Simulation summary

When TiMo₅RuAg (space group Pmm2) is calculated with hybrid DFT (HSE06) (remark: doubtful: it includes the strain energy of another functional's geometry), the formation energy is 0.18 eV per atom.

We ran hybrid DFT (HSE06) on Ag₂InGaSeTe₃ (space group P1) and found that its calculated band gap is 1.09 eV.

When GaIn4As3P2 (space group R3m) is calculated with vdW-DF2, the lowest optical phonon frequency at Γ (imaginary shown as negative) is 30.40 1/cm.

We ran PET-OMat-S+D3(BJ) (machine-learned potential) on cubic ZnO₂ (ε_biax = +0.5% in the (110) plane) and found that its energy relative to the unstrained structure is 0.332 meV atom⁻¹ and its half-trace of the in-plane stress tensor (compression negative) is 1.111 GPa.

When SrBaAgBi (space group F-43m) is calculated with DFT (PBEsol), the VRH shear modulus G is 18.80 GPa, the VRH Young's modulus is 47.49 GPa, the C11 is 60.14 GPa, the C12 is 20.02 GPa, the C44 is 18.01 GPa and the polycrystalline Poisson's ratio ν (Hill average) is 0.263.

We ran r2SCAN+SOC on Mg₂Sc₂Au₄B (space group I4/mmm) (lattice parameters set to Mg₂Sc₂Ir₄B values) and found that its calculated band gap is 0.00 eV.

We ran DFT (r2SCAN) on CuInSiS₄ (space group I4̄) (ε_biax = -0.5% in the (001) plane) and found that its energy relative to the unstrained structure is 0.150 meV atom⁻¹ and its half-trace of the in-plane stress tensor (compression negative) is -0.228 GPa.

We ran optB86b-vdW on PtZnSi (space group P4/nmm) and found that its atomic volume is 16.7 Å^3/atom.

When CaOF (space group C2/m) is calculated with DFT (r2SCAN), the formation energy is -3.20 eV per atom.

When Al2STe2 (space group Imm2) is calculated with hybrid DFT (HSE06), the calculated band gap is 3.24 eV.

When Na₂ThP₂ (space group P3̄m1) (uniaxially strained by +4.5% along [0001]) is calculated with PET-OMat-S+D3(BJ) (machine-learned potential), the atomic volume is 24.3 Å^3/atom.

When PdIn (space group Pnma) is calculated with DFT (PBEsol), the atomic volume is 17.7 Å^3/atom.

We ran HSE06+D3 on SeO₂ (space group Pmc2₁) and found that its cell length a is 5.071 Å, its unit-cell parameter b is 4.501 Å, its cell parameter along the c axis is 7.804 Å, its mass per unit volume is 4.138 g/cc and its mean nearest-neighbour distance is 1.676 Å. Experiment gives SeO2 (downeyite, P42/mbc) a density of 4.161 g/cm³ (X-ray).

When Fe3N2 (space group I4/mmm) (+1.5% uniaxial strain along [100]) is calculated with LDA (VWN) (remark: not the ground state), the electronic density of states near the Fermi level (within about 0.4 eV) is 1.252 states/eV per atom and the largest atomic spin magnetic moment is 2.313 Bohr magnetons.

We ran DD-r2SCANH on B3 BeSe (ε_biax = -1.5% in the (001) plane) and found that its calculated band gap is 3.84 eV. Experiment gives unstrained BeSe (F-43m) a band gap of 4.2 eV.

When AgAlSiSe4 (space group I-4) (-2% uniaxial strain along [001]) is calculated with DFT (r2SCAN), the lowest optical phonon frequency at Γ (imaginary shown as negative) is 49.70 1/cm, the relative permittivity ε_r (electronic contribution, averaged over directions) is 6.225, the long-wavelength index of refraction (isotropic average) is 2.495 and the birefringence Δn (n_e − n_o) is -0.066.

When Pb₃S₂Se (space group C2/c) ((001) biaxial strain, ε_∥ = -2.4%, ε_⊥ = 0) is calculated with DFT (PBEsol), the lowest optical phonon frequency at Γ (imaginary shown as negative) is 49.94 1/cm.

When M'-type LuTaO₄ (ε_biax = -1.2% in the (100) plane) is calculated with DFT (r2SCAN), the atomic volume is 11.7 Å^3/atom. In the lab, unstrained LuTaO4 (P2/c) shows a volume of 11.92 Å³/atom (diffraction).

We ran DFT (PBEsol) on IrPt₂Pd (space group P4/mmm) (lattice parameters set to CoPt₂Pd values) (remark: doubtful) and found that its electronic density of states near the Fermi level (within about 0.2 eV) is 1.605 states/eV per atom.

We ran DFT (r2SCAN) on NaAuBaTeSe (space group P2) and found that its cell length a is 7.707 Å, its unit-cell parameter b is 5.181 Å, its cell parameter along the c axis is 8.602 Å, its mass per unit volume is 5.669 g/cc, its mean nearest-neighbour distance is 2.757 Å and its β (conventional cell) is 105.9 degrees.

When LaAuSb2 (space group P4/nmm) is calculated with DFT (PBEsol), the atomic volume is 25.3 Å^3/atom. In the lab, it shows a volume of 25.66 Å³/atom (diffraction).

When V₄As₂CN (space group P3̄m1) is calculated with DFT (r2SCAN), the phonon-limited basal-plane resistivity at room temperature is 67.80 μΩ-cm, the ρ_c (phonon-limited, 300 K) is 52.83 μΩ-cm, the λ is 0.867 and the electron MFP at room temperature is 2.042 nm.

We ran hybrid DFT (HSE06) on PtNi₂Ga (space group P4/mmm) and found that its calculated band gap is 0.00 eV.

We ran hybrid DFT (HSE06) on Sc₂InAlN₄ (space group P2/m) and found that its calculated band gap is 2.58 eV.